* PrMgRh (space group Pnma): r²SCAN+rVV10 volume per atom 21.9 Å³/atom; vs experiment: volume 21.75 Å³/atom (diffraction)